| Formula | Space group | Case | expt. | Functional | Calculated smallest direct gap [eV] |
|---|---|---|---|---|---|
| hexagonal Na3Bi | P63/mmc | (0001) surface, 9.6 Å film | Na3Bi (bilayer (two triple layers), (001) oriented, P63/mmc): band gap = 0.41 eV (few layers, film, 2 layers, 5 K, scanning tunnelling spectroscopy) | PBE | 0.153 |